Calculated properties

fluorite-type LaH2 (Fm-3m) by PBE0 → energy of formation -0.75 eV/atom; vs experiment: formation enthalpy = -208 kJ/mol (roughly)
tetragonal barium carbide by optB86b-vdW → energy of formation -0.01 eV/atom; vs experiment: formation enthalpy = -74.9 kJ/mol (298.15 K)